compound & symmetry & case & theory & remark & highest zone-center phonon frequency [cm-1] & expt. \\
\hline
RuB & P-6m2 & +1% biaxial strain in the (10-10) plane & GGA-PBEsol & without LO-TO splitting & 540 & - \\
Sc$_2$HfN$_2$ & R-3m, no. 166 & - & DFT-LDA & without LO-TO splitting & 547 & - \\
Ba$_2$N$_2$Te & C2/m, no. 12 & - & HISS & without LO-TO splitting & 1660 & - \\
Sr2Ge4Te5S & C2/m & - & GGA-PBEsol & without LO-TO splitting & 280 & - \\
La$_3$GaO & P4/mmm, no. 123 & - & GGA-PBEsol & without LO-TO splitting & 371 & - \\
LaScPt$_2$Ge$_2$ & P-3m1, no. 164 & - & GGA-PBEsol & without LO-TO splitting & 239 & - \\
IrSF & P3m1, no. 156 & pressurized to 4 GPa & PBEsol+D3(BJ)-ATM+SOC & without LO-TO splitting & 476 & - \\
Y2CS & P63/mmc & - & HSE & without LO-TO splitting & 564 & - \\
InGa5P4As2 & P3m1 & - & PET-OMat-S (machine-learned potential) & without LO-TO splitting & 358 & - \\
half-Heusler MgPtSb & F-43m, no. 216 & -0.5% (110) biaxial strain & GGA-PBEsol & without LO-TO splitting & 245 & - \\
Y3PdIn2Al3 & P-62m & - & GGA-PBEsol & without LO-TO splitting & 313 & - \\
InB$_3$P$_4$ & P-4m2, no. 115 & - & GFN1-xTB (tight binding) & without LO-TO splitting & 707 & - \\
Ga$_2$TeS$_4$ & C2/m, no. 12 & - & rVV10 & without LO-TO splitting & 377 & - \\
PtAgCu2 & P2/m & - & PET-OMat-S (machine-learned potential) & without LO-TO splitting & 228 & - \\
Zn3CdBi2P2N8 & P1 & on the lattice of Zn3CdIn2P2N8 & r²SCAN & without LO-TO splitting & 958 & - \\
SbP$_3$O$_4$F$_4$ & P1, no. 1 & cell parameters taken from SbAs$_3$O$_4$F$_4$ & r²SCAN+D3(BJ) & without LO-TO splitting & 930 & - \\
ordered Cd$_{0.25}$Zn$_{0.75}$S$_{0.5}$Se$_{0.5}$ & Cmm2, no. 35 & - & r²SCAN & without LO-TO splitting & 299 & - \\
Nb$_5$Fe & Cmmm, no. 65 & cell parameters taken from V$_5$Fe & HSE & without LO-TO splitting & 396 & - \\
AgZnGa$_6$ & P4/mmm, no. 123 & cell parameters taken from MgZnGa$_6$ & PET-OMat-S (machine-learned potential) & without LO-TO splitting & 127 & - \\
Na$_4$CuNCl$_2$ & Immm, no. 71 & - & r²SCAN & without LO-TO splitting & 704 & - \\
Ti$_3$Fe$_2$Zn & P4/mmm, no. 123 & pressurized to 2.5 GPa & SevenNet-l3i5 (machine-learned potential) & without LO-TO splitting & 292 & - \\
Mg2GeO4 & Fd-3m & at 3 GPa & GGA-PBEsol & without LO-TO splitting & 759 & Mg2GeO4 (Fd-3m) at ambient pressure: highest zone-centre phonon 777 cm⁻¹ (powder, Raman) \\
1T-MnSe$_2$ & - & +2.25% (0001) biaxial strain & r²SCAN+rVV10 & doubtful; without LO-TO splitting & 280 & - \\
Co2AgAl3 & P4/mmm & - & PET-OMat-S (machine-learned potential) & without LO-TO splitting & 353 & - \\
K2ThBr6 & P-31m & - & r²SCAN+D3(BJ) & without LO-TO splitting & 177 & - \\
InGa$_2$B$_2$Sb$_5$ & R3m, no. 160 & - & r²SCAN & without LO-TO splitting & 551 & - \\
FeMn & Pm-3m, no. 221 & - & MACE-MPA-0 (machine-learned potential) & without LO-TO splitting & 182 & - \\
TeOCl$_2$ & Pca2$_1$, no. 29 & - & r²SCAN+D3(BJ) & doubtful: it relaxed to a cell whose proportions differ from the given one's by over 8%; without LO-TO splitting & 735 & - \\
Sr$_2$Sc & I4/mmm, no. 139 & - & rSCAN & without LO-TO splitting & 148 & - \\
MnPd$_2$Pb & Fm-3m, no. 225 & (001)-plane biaxial strain: +2.4%, cell clamped out of plane & HSE & without LO-TO splitting & 144 & - \\
Cd$_4$MnSe$_2$Te$_3$ & Imm2, no. 44 & - & PET-OMat-S (machine-learned potential) & not the ground state; without LO-TO splitting & 190 & - \\
BaCo$_2$Ge$_2$ & I4/mmm, no. 139 & cell parameters taken from CaCo$_2$Ge$_2$ & r²SCAN & without LO-TO splitting & 343 & - \\